When a neutral Mn vacancy in MnZnTe2 (P-4m2) (32-atom cell) is calculated with PBE, the net spin moment of the cell is 3 μB and the largest spin moment on one atom is 4.635 μB. We ran LDA on Zr substituting for Hf in monoclinic HfO2 (P21/c) (1 in 8) (remark: doubtful: it includes the strain energy of another functional's geometry) and found that its substitution energy is 0.27 eV. When CoPtNi2Si4 (P21/m, #11) is calculated with PBEsol, the density of states within about 0.4 eV of the Fermi level is 0.290 states/eV per atom. We ran r²SCAN on the (11-20) facet of NaCrSe2 (R-3m, #166) (3.7 Å film) and found that its largest spin moment on one atom is 2.940 μB. We ran PBE on the (1 1 0) facet of bcc Nb (13.9 Å film) (remark: doubtful: it includes the strain energy of another functional's geometry) and found that its surface energy is 2.15 J/m2. As measured, Nb (Im-3m) has a mean surface energy of 2.1 J/m² (high temperature, near melting point). We ran PBEsol on BaPbZr2O6 (Amm2, #38) and found that its lattice constant a is 8.326 Å, its lattice constant b is 5.887 Å and its lattice constant c is 5.957 Å. When a sheet of SnGeSe2 (Pmc21) (1 layer) is calculated with rev-vdW-DF2, the cleavage energy is 0.51 J/m2. We ran PBEsol on ordered Ge0.5Sn0.25Si0.25O2 (Immm, #71) and found that its calculated band gap is 1.90 eV. We ran PBE on AuCu (P-6m2, #187) and found that its volume is 15.3 Å³/atom. As measured, AuCu (P4/mmm) has a volume of 14.39 Å³/atom (diffraction). When the (11-20) facet of wurtzite GaAs (10.0 Å film) is calculated with HSE06@PBE, the ionization potential is 5.45 eV. Measurements on GaAs (F-43m) find an ionisation energy of 5.5 eV (sum of gap and electron affinity). When RuNiSi4 (P4/mmm, #123) is calculated with PBE, the bulk modulus is 156 GPa. We ran PBEsol on the (111) surface of Pd (Fm-3m) (4.5 Å film) and found that its surface energy is 1.70 J/m2. When Pd (fcc, Fm-3m) is measured, the mean surface energy is 2.1 J/m².